Computed values

Q: What does PBEsol give for TlCrIO6 in C2 (spins up-up-down)?
A: The magnetic moment per atom is 0.07 μB per atom.

Q: What does PBEsol give for Bi₂O₆ScTi in R3?
A: The incompressibility is 127 GPa.

Q: What does HSE06+D3 give for GaInS₃ in Cmc2₁?
A: The theoretical Eg^dir is 3.072 eV.
Measurements on GaInS3 (P61) find a band gap of 2.73 eV (imaging spectroscopic ellipsometry).

Task: estimate the PBEsol result for TaW2B4 in Immm (+1.12% shear strain between [100] and [010]).
Answer: near-Fermi-level density of states (DOS, window half-width ≈ 0.2 eV) 0.306 states/eV per atom, E_strained − E_unstrained 1.020 meV per atom and tangential stress 2.993 GPa

Q: What does PBEsol give for FePd in Pm-3m (remark: not the ground state)?
A: The volumetric mass density is 9.930 g/cm^3, the average distance from each atom to its closest neighbor is 2.602 Å, the a is 3.005 Å and the avg. NN distance at the Pd site (8 neighbors) is 2.602 Å.

Q: What does PBEsol give for CuO in P3m1?
A: The near-Fermi-level density of states (DOS, window half-width ≈ 0.2 eV) is 1.171 states/eV per atom.

Q: What does HSE06 give for iron(II) selenide in P6₃/mmc (remark: not the ground state)?
A: The near-Fermi-level density of states (DOS, window half-width ≈ 0.2 eV) is 0.290 states/eV per atom, the spin polarization around the Fermi energy is 13.26 % and the max. atomic spin moment ms is 3.240 μ_B.

Task: estimate the r2SCAN result for Bi₂SeSr₄ in I4/mmm (remark: doubtful).
Answer: average high-frequency dielectric constant 9.432 and direction-averaged n(0) 3.071

Q: What does r²SCAN+D3(BJ) give for carbon disulphide in Cmce (P = 4 GPa) (remark: without LO-TO splitting)?
A: The top zone-centre optical mode is 1579 cm-1.
In experiments on CS2 (Cmce) at ambient pressure, the highest zone-centre phonon is 1530 cm⁻¹ (ATR infrared).

Q: What does r²SCAN+D3(BJ) give for C₈H₄N₂Se₂ in P2₁/c?
A: The formation energy is 0.11 eV atom⁻¹.

Task: estimate the PBEsol result for ClCs₃F₅Rh in Cm.
Answer: shear modulus (VRH average) 5.10 GPa, Young's modulus (Voigt–Reuss–Hill average) 12.96 GPa, ν (Hill average) 0.272, longitudinal sound velocity vl (polycrystalline) 2.041 km/s and transverse sound velocity vt of the polycrystalline aggregate 1.143 km/s

Q: What does HSE06 give for Pb₂S₃Sn in Amm2?
A: The theoretical Eg^dir is 1.246 eV.

Q: What does HSE06 give for CuF₆InRb in P-31m (remark: doubtful: the run may have ended in a false, metastable or unconverged electronic or spin state)?
A: The theoretical bandgap energy is 0.00 eV.

Q: What does r²SCANh give for In2Ga3Al3P8 in P3m1?
A: The theoretical bandgap energy is 1.96 eV.

Task: estimate the r²SCAN+rVV10 result for Mo₂NO₅Pb₂ in P4/mmm.
Answer: cell volume per atom 12.6 Å3/atom

Q: What does PBEsol give for Ag₂Bi₂CuFeO₈ in P-4?
A: The cell volume per atom is 14.5 Å3/atom.

Task: estimate the r2SCAN result for Ge₆Ta₂Ti in C222 (uniaxial strain ε = +2.4% along [001]).
Answer: distance from germanium to the furthest atom in its first coordination sphere 2.892 Å and ⟨ε⊥⟩ -0.427 %

Task: estimate the HSE06 result for Nb₃ReSn₄W₄ in Amm2.
Answer: formation energy 0.00 eV atom⁻¹

Task: estimate the PET-OMat-S (machine-learned potential) result for CaCl₆SbTl in P312.
Answer: elastic constant C44 5.33 GPa, ν (Hill average) 0.335, longitudinal sound velocity vl (polycrystalline) 2.574 km/s, transverse sound velocity vt of the polycrystalline aggregate 1.282 km/s and Debye temperature from elastic constants 132.1 K

Q: What does r2SCAN give for Co₃IrNi₂ in Amm2?
A: The formation energy is 0.00 eV atom⁻¹.

Task: estimate the r²SCAN+rVV10 result for GaMn₂Nb in Fm-3m.
Answer: formation energy -0.24 eV atom⁻¹

Task: estimate the PET-OMat-S (machine-learned potential) result for Heusler Co₂SnV.
Answer: cell volume per atom 13.6 Å3/atom
Experimentally, it has a volume of 13.46 Å³/atom (diffraction).

Task: estimate the HSE06 result for ordered RhAl₀.₆₂₅Ga₀.₃₇₅ in P1 (P1-type order, 50% pairs of dissimilar atoms) (remark: doubtful: it includes the strain energy of another functional's geometry).
Answer: relative energy vs. the P1 ordering with 58% heteroatomic pairs -0.857 meV per atom

Task: estimate the optB88-vdW result for CuTi₃ in Pm-3m.
Answer: theoretical bandgap energy 0.00 eV

Task: estimate the rMS-RPBEl result for CGe₁₀Si in Cm.
Answer: near-Fermi-level density of states (DOS, window half-width ≈ 0.4 eV) 0.088 states/eV per atom

Q: What does r2SCAN give for Pd6CoAl2 in Fmmm (remark: not the ground state)?
A: The longitudinal sound velocity vl (polycrystalline) is 5.046 km/s, the transverse sound velocity vt of the polycrystalline aggregate is 2.431 km/s and the Debye temperature from elastic constants is 335.9 K.

Q: What does PET-OMat-S (machine-learned potential) give for AlCo₃Cu₃ in Imm2?
A: The shear modulus (VRH average) is 58.84 GPa, the Young's modulus (Voigt–Reuss–Hill average) is 156.6 GPa, the ν (Hill average) is 0.331, the longitudinal sound velocity vl (polycrystalline) is 5.399 km/s, the transverse sound velocity vt of the polycrystalline aggregate is 2.715 km/s and the Debye temperature from elastic constants is 399.1 K.

Task: estimate the TM result for FeIrAs in P-62m.
Answer: magnetic moment per atom 0.74 μB per atom

Q: What does PBEsol give for FeSi-type cobalt monogermanide?
A: The cell volume per atom is 12.0 Å3/atom.

Task: estimate the PBEsol result for Li₂S₄SiZn in I-4.
Answer: shear modulus (VRH average) 21.08 GPa, Young's modulus (Voigt–Reuss–Hill average) 55.16 GPa, elastic constant C11 69.56 GPa, elastic constant C12 30.87 GPa and elastic constant C13 42.07 GPa

Task: estimate the HSE06 result for ordered Hf₀.₂₅Ti₀.₇₅S₂ in C2/m.
Answer: theoretical Eg^dir 0.374 eV

Q: What does HSE06 give for AgCo₃NbNi in R3m (P = 4 GPa)?
A: The theoretical bandgap energy is 0.00 eV.